Calculated properties

[PBEsol] Nb2S5 (#10): D_calc = 3.450 g/cm³, average distance from each atom to its closest neighbor = 2.372 angstrom, a = 4.857 angstrom, lattice constant b = 4.726 angstrom, cell length c = 7.651 angstrom, β (conventional cell) = 108.5 °
[PBEsol] B2 NiTi (#221): D_calc = 6.771 g/cm³, average distance from each atom to its closest neighbor = 2.570 angstrom, a = 2.968 angstrom, mean distance between the nickel site and the 8 closest atoms = 2.570 angstrom; vs expt.: density 6.45 g/cm³ (high-temperature phase, Nitinol, near-equiatomic), a = 3.015 Å
[r2SCAN] ordered NbAs0.75P0.25 (#1), P1 order with 44% unlike pairs: D_calc = 7.582 g/cm³, average distance from each atom to its closest neighbor = 2.579 angstrom, a = 6.328 angstrom, lattice constant b = 6.858 angstrom, cell length c = 7.666 angstrom
[PBE] ordered Mg0.375Zn0.625O (#6): D_calc = 4.466 g/cm³, average distance from each atom to its closest neighbor = 1.991 angstrom, a = 7.729 angstrom, lattice constant b = 3.295 angstrom, cell length c = 7.729 angstrom, β (conventional cell) = 94.45 °
[PBE] PbAl2CaO6 (#123): D_calc = 6.046 g/cm³, average distance from each atom to its closest neighbor = 2.045 angstrom, a = 3.776 angstrom, cell length c = 7.652 angstrom, mean distance between the calcium site and the 12 closest atoms = 2.662 angstrom
[PBE] NiSi (#194): D_calc = 4.648 g/cm³, average distance from each atom to its closest neighbor = 2.252 angstrom, a = 3.987 angstrom, cell length c = 4.504 angstrom, shortest Ni–X distance (X any atom) = 2.252 angstrom; vs expt.: NiSi (orthorhombic, Pnma): density 5.92 g/cm³ (theoretical density)
[PBEsol] TiCrHfN3 (#44): D_calc = 9.029 g/cm³, average distance from each atom to its closest neighbor = 2.090 angstrom, a = 3.038 angstrom, lattice constant b = 4.314 angstrom, cell length c = 8.991 angstrom, mean distance between the chromium site and the 6 closest atoms = 2.121 angstrom
[LDA] Ag3Sb (#221): D_calc = 10.34 g/cm³, average distance from each atom to its closest neighbor = 2.935 angstrom, a = 4.151 angstrom, mean distance between the silver site and the 12 closest atoms = 2.935 angstrom; vs expt.: Ag3Sb (dyscrasite, Pmm2): density 9.712 g/cm³ (measured on natural mineral)